According to optB86b-vdW, monoclinic Tm(OH)3 in Cc, #9 has a volume of 9.3 Å³ per atom.
According to r²SCAN, Rb2KAlF6 in Fm-3m has a volume of 16.2 Å³ per atom.
At the r2SCAN+rVV10 level, monoclinic ThI3F in C2/m, #12 shows a volume of 32.6 Å³ per atom.
According to r2SCAN+rVV10, orthorhombic WN2 in Pmmn, #59 has a volume of 12.3 Å³ per atom. Experiment gives WN2 (R-3m) a volume of 13.18 Å³/atom (diffraction).
At the GGA-PBE level, rhombohedral Zr2Fe3Si in R-3m, #166 shows a volume of 14.4 Å³ per atom.
At the r²SCAN level, tetragonal SmAu4Sn2 in I4/mmm, #139 shows a volume of 21.6 Å³ per atom.
At the r²SCAN level, tetragonal CsRbTe2 in P4/mmm, #123 shows a volume of 43.7 Å³ per atom.
At the r2SCAN+rVV10 level, tetragonal KH4BO4 in I-4, #82 shows a volume of 9.9 Å³ per atom.